According to SevenNet-l3i5 (machine-learned potential), rhombohedral Sb$_3$As [R$\bar{3}$m, #166] has a formation energy of 0.01 eV per atom.
At the vdW-DF-cx level, monoclinic strontium tin arsenide SrSn$_2$As$_2$ [C2/m, #12] shows an average volume per atom of 27.4 Å³/atom. Measurements on SrSn2As2 (R3m) find a volume of 27.27 Å³/atom (diffraction).
At the LDA level, triclinic MgSc$_2$Se$_2$Te$_2$ [P1, #1] shows an electron band mass of 1.49 m_0.
According to PET-OMAD-S (machine-learned potential), monoclinic NaAgTl$_2$S$_2$Se$_2$ [C2, #5] has a Hill-averaged shear modulus G$_H$ of 10.74 GPa, an isotropic Young's modulus in the Voigt–Reuss–Hill (VRH) scheme of 29.51 GPa, a max. Γ phonon freq. (computed cell) of 272.5 cm⁻¹, a Poisson's ratio (Voigt–Reuss–Hill average) of 0.373, a polycrystalline longitudinal elastic wave velocity v$_l$ of 3.060 km/s and a transverse sound velocity v$_t$ of the polycrystalline aggregate of 1.376 km/s.
According to HSE06+D3(BJ), AsPO2F6 [P-1] has an electron band mass of 1.04 m_0.
At the r2SCAN level, orthorhombic Pb$_3$SeTe$_2$ [Immm, #71] ((001) plane strained biaxially by +2%) shows an elastic strain energy of 6.838 meV atom⁻¹ and an average in-plane normal stress (+ tensile, − compressive) of 1.602 GPa.
According to r2SCAN, LaRh3Ga2 [P6/mmm] has an average volume per atom of 17.5 Å³/atom.
At the HSE06 level, orthorhombic intermetallic CaAg [Cmcm, #63] shows a DOS near E$_F$ (about ±0.2 eV) of 0.501 states/eV per atom and a ⟨v$_F$⟩ of 5.983 10⁵ m/s.
At the HSE03 level, tetragonal tantalum cobalt boride TaCo$_2$B$_2$ [I4/mmm, #139] ((110) plane strained biaxially by -0.75%) shows a lowest zone-centre optic mode frequency (negative when imaginary) of 154.1 cm⁻¹.
According to HSE06, monoclinic Ca$_3$Al$_2$GaSi$_2$TaO$_{14}$ [C2, #5] has a formation energy of -3.02 eV per atom.
At the rigid-ion Morse (force field) level, Sr2SiO4 [I4/mmm] shows a compression modulus of 132 GPa.
At the PET-OMat-S (machine-learned potential) level, rhombohedral CdCN$_2$ (cadmium cyanamide) [R$\bar{3}$m, #166] ((11$\bar{2}$0) plane strained biaxially by +1.5%) shows an elastic strain energy of 3.278 meV atom⁻¹ and an average in-plane normal stress (+ tensile, − compressive) of 2.522 GPa.